Lu1 Rb2 S4 Sc1 (P-3m1) was studied in r2SCAN+D3(BJ), where its volume equals 24.7 Å³ per atom.

infinite-layer SrCuO2 (P4/mmm) was studied in PET-OMAD-S (machine-learned potential), where its volume equals 12.9 Å³ per atom.

Within hybrid DFT (HSE06), Mo1 V6 (R-3) (+3% biaxial strain in the (0001) plane) is found to have a volume of 13.4 Å³ per atom.

Al1 Ca2 Nb1 O6 (I4/m) was studied in DFT (r2SCAN), where its volume equals 11.1 Å³ per atom.

La1 Os1 Si3 (I4mm) was studied in HSEsol+SOC, where its volume equals 17.8 Å³ per atom.

Within vdW-DF3-opt1, Al1 Ga4 N6 Y1 (P3m1) is found to have a volume of 12.3 Å³ per atom.

Y6Pb3O2 (I4/mmm) was studied in MACE-MPA-0 (machine-learned potential), where its volume equals 25.2 Å³ per atom.

1T-HfS2 (P-3m1) was studied in r2SCAN+D3(BJ), where its volume equals 22.4 Å³ per atom.

ordered NbAs0.5P0.5 (Pc) was studied in r2SCAN+D3(BJ), where its volume equals 16.5 Å³ per atom.

Al1 As1 Cd1 S1 (R3m) was studied in DFT (PBEsol), where its volume equals 23.6 Å³ per atom.

Li2LaBiSe4 (P2/m) was studied in DFT (LDA), where its volume equals 23.4 Å³ per atom.

Within B3LYP, Cd1 Cs1 Na1 O2 (C2/m) is found to have a volume of 19.9 Å³ per atom.

Within hybrid DFT (HSE06), Mg3 Nb2 O8 (C2/m) (-4.5% uniaxial strain along [001]) is found to have a volume of 11.5 Å³ per atom.

Within vdW-DF3-opt2, Be1 Cd3 Se2 Te2 (Pmm2) is found to have a volume of 28.6 Å³ per atom.

Measurements on O2 Si1 (P3221) find a volume of 12.54 Å³/atom (diffraction). O2 Si1 (P6_322) was studied in non-SCC DFTB (tight binding), where its volume equals 14.7 Å³ per atom.

When Al2 Ba1 Ge2 (I4/mmm) is measured, the volume is 23.56 Å³/atom (diffraction). Al2 Ba1 Ge2 (Fmmm) was studied in DFT (r2SCAN) (remark: doubtful: it relaxed to a cell whose proportions differ from the given one's by over 8%), where its volume equals 23.8 Å³ per atom.

In experiments on Ge1 Ir1 (Pnma), the volume is 15.37 Å³/atom (diffraction). Within AM05, Ge1 Ir1 (Pnma) is found to have a volume of 15.4 Å³ per atom.

Within GFN1-xTB (tight binding), Al2 As1 Ga4 P5 (Cm) is found to have a volume of 22.2 Å³ per atom.

C1 Sn1 Ta2 (R-3m) was studied in r2SCAN+SOC, where its volume equals 15.8 Å³ per atom.

In experiments on S3 Sb2 (Pnma), the volume is 24.37 Å³/atom (diffraction). S3 Sb2 (R-3m) was studied in rVV10, where its volume equals 25.1 Å³ per atom.

Within DFT (PBEsol), PbCdSn2Se4 (P2/m) (+0.75% uniaxial strain along [100]) is found to have a volume of 25.9 Å³ per atom.

Within DFT (LDA), KO8 (I4mm) is found to have a volume of 13.7 Å³ per atom.

Within DFT (LDA), BaCaTe2 (P4/mmm) is found to have a volume of 36.2 Å³ per atom.

KLiO (Cmce) was studied in PET-OMAD-S+D3(BJ) (machine-learned potential), where its volume equals 13.4 Å³ per atom.